Simulation summary

MgCN2 (magnesium cyanamide) (R-3m) by DFT (PBEsol) (remark: doubtful: it relaxed to a cell whose proportions differ from the given one's by over 8%) -> average lattice thermal conductivity at 300 K 25.54 W/mK, directionally averaged lattice thermal conductivity at 300 K without isotope scattering 26.27 W/mK
ilmenite-type calcium stannate by PET-OMat-S (machine-learned potential) -> average lattice thermal conductivity at 300 K 9.597 W/mK, in-plane (⊥ c) lattice thermal conductivity at 300 K 10.50 W/mK, c-axis κ_lat at 300 K 7.790 W/mK, directionally averaged lattice thermal conductivity at 300 K without isotope scattering 9.737 W/mK [expt.: CaSnO3 (Pnma): thermal conductivity 3.33 W/(m K) (ceramic, 338.6 K, sample density 5.08 g/cm3, water absorption 0.57%, longitudinal heat flow), thermal conductivity 0.0327 W/(cm K) (318.7 K, specimen density 5.08 g/cm3, 0.57% water absorption), thermal conductivity 0.0302 W/(cm K) (317.9 K, specimen density 5.08 g/cm3, 0.57% water absorption, second run)]
MgGeN2 (R-3m), +1% uniaxial strain along [11-20] by DFT (PBEsol) (remark: doubtful) -> average lattice thermal conductivity at 300 K 16.88 W/mK, c-axis κ_lat at 300 K 14.04 W/mK
Zn2SSe (R3m) by PET-OMat-S+D3(BJ) (machine-learned potential) -> average lattice thermal conductivity at 300 K 17.25 W/mK, in-plane (⊥ c) lattice thermal conductivity at 300 K 17.39 W/mK, c-axis κ_lat at 300 K 16.97 W/mK, directionally averaged lattice thermal conductivity at 300 K without isotope scattering 18.08 W/mK
AlIn2AsSb2 (I-4m2), (001) biaxial strain, ε = +4.5% by PET-OMat-S (machine-learned potential) -> average lattice thermal conductivity at 300 K 10.66 W/mK, in-plane (⊥ c) lattice thermal conductivity at 300 K 12.52 W/mK, directionally averaged lattice thermal conductivity at 300 K without isotope scattering 10.71 W/mK
zircon-type yttrium orthovanadate, at 1.5 GPa by PET-OMAD-S+D3(BJ) (machine-learned potential) -> average lattice thermal conductivity at 300 K 7.872 W/mK, in-plane (⊥ c) lattice thermal conductivity at 300 K 6.623 W/mK, c-axis κ_lat at 300 K 10.37 W/mK, directionally averaged lattice thermal conductivity at 300 K without isotope scattering 7.880 W/mK [expt.: YVO4 (I41/amd): thermal conductivity 9.5 W/(m K) (single crystal, along c, undoped, approximate literature average); YVO4 (I41/amd) at ambient pressure: thermal conductivity 8.9 W/(m K) (in the basal plane, 295 K, quasi-one-dimensional flash method)]
cubic BaCl2 (Fm-3m) by DFT (PBEsol) -> average lattice thermal conductivity at 300 K 3.129 W/mK, directionally averaged lattice thermal conductivity at 300 K without isotope scattering 3.160 W/mK
AlBN2 (Pmn21) by PET-OMat-S (machine-learned potential) -> average lattice thermal conductivity at 300 K 52.91 W/mK, directionally averaged lattice thermal conductivity at 300 K without isotope scattering 53.87 W/mK
Si (silicon) (C2/m), at 2 GPa by r2SCAN meta-GGA (remark: doubtful: two programs disagree under PBEsol) -> average lattice thermal conductivity at 300 K 63.41 W/mK, directionally averaged lattice thermal conductivity at 300 K without isotope scattering 65.84 W/mK [expt.: Si (cubic, Fd-3m) at ambient pressure: thermal conductivity 1.56 W/(cm K)]
Al3BP4 (Amm2) by PET-MAD-S 1.6 (machine-learned potential) -> average lattice thermal conductivity at 300 K 45.59 W/mK, directionally averaged lattice thermal conductivity at 300 K without isotope scattering 45.74 W/mK
cubic indium nitride by r2SCAN meta-GGA -> average lattice thermal conductivity at 300 K 118.3 W/mK, directionally averaged lattice thermal conductivity at 300 K without isotope scattering 119.9 W/mK [expt.: InN (wurtzite, P63mc): thermal conductivity 1 W/(cm K) (300 K)]
MgZnO2 (P4/mmm) by r2SCAN meta-GGA -> average lattice thermal conductivity at 300 K 21.03 W/mK, in-plane (⊥ c) lattice thermal conductivity at 300 K 21.34 W/mK, c-axis κ_lat at 300 K 20.42 W/mK, directionally averaged lattice thermal conductivity at 300 K without isotope scattering 21.61 W/mK